We ran PBEsol on CrRu2O6 [P4_2/mnm] and found that its E_f is -1.38 eV/atom.
In experiments on LuAuSn (F-43m), the volume is 23.58 Å³/atom (diffraction). We ran r2SCAN+rVV10 on LuAuSn [F-43m] and found that its average volume per atom is 23.7 A^3/atom.
We ran r2SCAN on Li4PtZnGe2 [R3m] and found that its bulk modulus B is 72 GPa.
We ran r2SCAN on V5IrSi2 [Pm] and found that its calculated bandgap energy is 0.00 eV.
We ran HSE06 on PNH2I4 [P1] and found that its calculated Eg^dir is 2.49 eV.
In experiments on RuSb2 (Pnnm), the formation enthalpy is -50.39 kJ/mol (powder, high-temperature direct synthesis calorimetry). We ran the RPA on formation and cohesion (on PBEsol's orbitals) on marcasite-type RuSb2 and found that its ΔEf^RPA is -0.32 eV/atom and its cohesive energy E_coh from ACFDT-RPA is 4.29 eV/atom.
When Y12Co7 [Im-3] is calculated with r2SCAN, the magnetization M is 0.05 Bohr magnetons per atom.
We ran PBE on TlBiTe2 [R-3m] and found that its calculated Eg^dir is 0.46 eV.
When Lu2ZnP2S [R3m] is calculated with r2SCAN+rVV10, the magnetization M is 0.00 Bohr magnetons per atom.
When SrWN3 [P1] is calculated with r2SCAN, the average volume per atom is 14.4 A^3/atom.
When Co5Be2P [I4/mmm] is calculated with r2SCAN, the E_f is -0.20 eV/atom.
When KAuO [Cmcm] is calculated with r2SCAN+rVV10, the crystallographic density Dx is 6.78 g/cm^3 and the E_coh is 3.40 eV/atom.
We ran r2SCAN+U+rVV10 on VI3 [P6_3/mcm] and found that its average volume per atom is 35.9 A^3/atom.
When Na3Pb5 [I4_122] is calculated with r2SCAN, the average volume per atom is 28.8 A^3/atom.
We ran r2SCAN+rVV10 on KMn2AsS [I4mm] and found that its crystallographic density Dx is 3.82 g/cm^3, its E_hull (compound itself excluded from the hull) is -33 meV/atom and its E_coh is 3.73 eV/atom.
We ran r2SCAN+rVV10 on GdYI6 [R-3] and found that its magnetization M is 0.88 Bohr magnetons per atom.